Computed values

TiMnCo4 in F-43m, -1.5% biaxial strain parallel to (001) by PBEsol+SOC -> density of states within about 0.2 eV of the Fermi level 1.145 states/eV per atom, largest spin moment on one atom 3.289 μB, largest orbital moment on one atom, in size 0.062 μB
ScIrCoSn in F-43m by PBEsol -> net magnetic moment 0.26 μB/atom
NaCuSe in P63/mmc by LDA -> bulk modulus 50 GPa
C7H7IN2O in P-1 by r²SCAN+D3(BJ) -> shear modulus (Hill average) 4.33 GPa, Young's modulus (Hill average) 11.49 GPa, Poisson's ratio (Hill average) 0.328
BaHfAs2O8 in P-3m1, constrained to the BaHfP2O8 lattice by HSE06 (remark: doubtful) -> hole mass (harmonic mean over directions) 1.808 m_e
β-MnO2 in P42/mnm, +1.5% biaxial (001) strain at constant perpendicular cell length by r2SCAN -> computed band gap 0.36 eV; vs experimental value: unstrained MnO2 (P42/mnm): band gap = 0.26 eV (powder)
AuAlS2 in I-42d by PET-OMat-S (machine-learned potential) -> formation energy -0.61 eV/atom
C5N4 in R3c by r²SCAN+D4 -> volume 13.9 Å³/atom
PtMnO2 in R-3m, constrained to the PtCoO2 lattice by r2SCAN -> density of states within about 0.2 eV of the Fermi level 0.585 states/eV per atom, largest spin moment on one atom 3.566 μB
HfCrRuAl in F-43m by PBEsol -> Poisson's ratio (Hill average) 0.263, longitudinal speed of sound in a polycrystal 5.621 km/s, transverse speed of sound in a polycrystal 3.188 km/s, elastic Debye temperature 427.6 K
Mg3HgS3Se in Amm2, constrained to the Cd3HgS3Se lattice by PBEsol -> mean electron effective mass 0.17 m_e
S in C2221 by GW (G0W0 from r²SCAN) -> computed smallest direct gap 3.121 eV
BaNbP2 in R-3m by HSE06 -> density of states within about 0.2 eV of the Fermi level 0.525 states/eV per atom, mean Fermi velocity 4.410 10⁵ m/s
Al4GaN4As in I-4m2 by vdW-DF-cx (remark: doubtful: it includes the strain energy of another functional's geometry) -> formation energy -1.05 eV/atom
Sr2RuSnO6 in P4/mmm by PBEsol -> formation energy -2.07 eV/atom
SiGe in I-4m2, constrained to the SiSn lattice by PBEsol -> density of states within about 0.2 eV of the Fermi level 0.457 states/eV per atom, mean Fermi velocity 11.58 10⁵ m/s
C8H4As2 in P21/c, P = 2 GPa by rVV10 -> computed band gap 0.85 eV
Ti5Co4Ag in P4/mmm by r2SCAN (remark: doubtful) -> net magnetic moment 0.46 μB/atom
Zn6SSe2Te3 in Amm2 by r2SCAN -> mean electron effective mass 0.14 m_e
Cs2ReF6 in P-3m1, +0.75% biaxial strain parallel to (0001) by r2SCAN -> net magnetic moment 0.33 μB/atom
HfZrMn4 in F-43m, parallel magnetic moments by r2SCAN (remark: doubtful) -> volume 14.5 Å³/atom
Mn2AgSnSe4 in I-42m by revTPSS -> computed band gap 0.00 eV
LaMnNP in P4/nmm, +3% biaxial strain in the (001) plane, other dimensions held by r2SCAN -> computed band gap 0.00 eV
ScHf2Fe9 in R-3m, +4.5% biaxial strain in the (0001) plane by PBEsol+DMFT -> largest lasting moment of a d shell in the paramagnet 1.402 μB, largest instantaneous moment of a d shell 2.179 μB, mass enhancement of the quasiparticles 2.640
HfZrO4 in Cmmm by WC (remark: doubtful: it includes the strain energy of another functional's geometry) -> energy relative to the I41/a structure 33.68 meV/atom
Co4ZnSi3 in R3, -2.4% biaxial strain parallel to (0001) by r2SCAN -> volume 10.7 Å³/atom
CuCo5Ge3 in P63/mcm by PBEsol -> computed band gap 0.00 eV
TiSe2 in R-3m by rev-vdW-DF2 -> formation energy -1.15 eV/atom
CrTe2 in Pnnm, +1% biaxial strain parallel to (001) by r2SCAN (remark: not the ground state) -> net magnetic moment 0.00 μB/atom; vs experimental value: unstrained CrTe2 (P-3m1): saturation moment per atom = 0.7 μB (magnetisation)
GaAl3P2Sb2 in Amm2, -3% uniaxial strain along [001] by r²SCAN+D3(BJ) -> hole mass (harmonic mean over directions) 0.246 m_e, energy relative to the unstrained cell 5.106 meV/atom, uniaxial stress, positive in tension -2.171 GPa
RbGaBiH in P3m1 by SG4 -> bulk modulus 23 GPa
NaHg2GaS4 in I-42m, constrained to the AgHg2GaS4 lattice by N12-SX -> computed smallest direct gap 1.991 eV